| Compound | Symmetry | Method | Remark | Result | measured |
|---|---|---|---|---|---|
| alpha-lithium aluminate | - | DFT (PBEsol) | - | D_calc 3.401 g/cc; average nearest-neighbour interatomic distance 1.962 Å; length of lattice vector a 2.803 Å; unit cell dimension c 14.19 Å; mean Al-site bond distance (CN = 6) 1.915 Å | density = 3.4 g/cm³ (α, theoretical density), a = 2.799, c = 14.18 Å |
| ordered Mg0.4Hg0.2Zn0.4O | R3m | hybrid DFT (HSE06) | - | theoretical lowest direct bandgap 1.252 eV | - |
| Ag3VTe4 | P-43m | hybrid DFT (HSE06) | - | theoretical lowest direct bandgap 1.406 eV | - |
| Ag2HgGeTe4 | I-4 | DFT (r2SCAN) | without LO-TO splitting | highest phonon wavenumber at q = 0 (without LO–TO splitting) 208 cm^-1 | - |